[PBE+D4] zinc-blende BSb: volume = 17.9 Å³ per atom
[DFT-PBE] CdSe₂Zn [P3m1]: volume = 26.6 Å³ per atom
[DFT (LDA)] rhombohedral NaNbO₃ [R3c]: volume = 11.5 Å³ per atom [experimental value: volume 11.93 Å³/atom (84 K, diffraction)]
[bond-order (force field)] zinc-blende TeZn: volume = 27.4 Å³ per atom [experimental value: volume 28.22 Å³/atom (diffraction)]
[MACE-MPA-0 (machine-learned potential)] Al₃Si₅Ti₄ [Cm]: volume = 14.8 Å³ per atom
[PET-OMat-S (machine-learned potential)] N₆P₂SnTi [Imm2]: volume = 13.6 Å³ per atom
[DFT-PBE] BiCl2F [P4/mmm]: volume = 33.5 Å³ per atom
[DFT-PBE] GeLiNbO₅ [Pnma]: volume = 12.6 Å³ per atom [experimental value: volume 12.18 Å³/atom (diffraction)]
[PBE+D3(BJ)] Pt₃Te₂ [I4/mmm]: volume = 20.6 Å³ per atom
[BLYP] TlSe-type InTe₂Tl: volume = 38.7 Å³ per atom [experimental value: volume 32.38 Å³/atom (diffraction)]
[r2SCAN+rVV10] AuPdSn₈ [C222]: volume = 24.3 Å³ per atom
[DFT-PBEsol] CN₂Nb₂Zr [Immm]: volume = 11.1 Å³ per atom
[vdW-DF2] Al₃As₅In₂ [Imm2]: volume = 27.8 Å³ per atom
[DFT (r2SCAN)] Sc3B2Al3N8 [Pm]: volume = 10.8 Å³ per atom
[MACE-MPA-0 (machine-learned potential)] HfO₄Ti [Pc]: volume = 11.1 Å³ per atom
[MACE-MPA-0+D3(BJ) (machine-learned potential)] S₂Se [C2] (remark: doubtful: it relaxed to a cell whose proportions differ from the given one's by over 8%): volume = 27.2 Å³ per atom
[PET-OMAD-S (machine-learned potential)] Cu₂LaSn₂ [P4/nmm]: volume = 20.8 Å³ per atom [experimental value: volume 20.94 Å³/atom (diffraction)]
[DFT-PBE] spinel CdIn2O4 [Fd-3m]: volume = 14.5 Å³ per atom [experimental value: volume 13.75 Å³/atom (diffraction)]
[DFT (LDA)] O₃SZn₄ [P4̄3m]: volume = 13.0 Å³ per atom
[DFT (r2SCAN)] AlIrRuTi [P4mm]: volume = 14.0 Å³ per atom
[DFT-PBE] chalcopyrite As₂CdGe [I4̄2d]: volume = 26.4 Å³ per atom
[PET-MAD-S 1.6 (machine-learned potential)] BeZnS2 [P-4m2]: volume = 16.9 Å³ per atom
[DFT-PBEsol] NbO₄Ti [Cmmm]: volume = 11.0 Å³ per atom
[DFT-PBEsol] GeSSeSn [R3m] (remark: doubtful: it relaxed to a cell whose proportions differ from the given one's by over 8%): volume = 22.8 Å³ per atom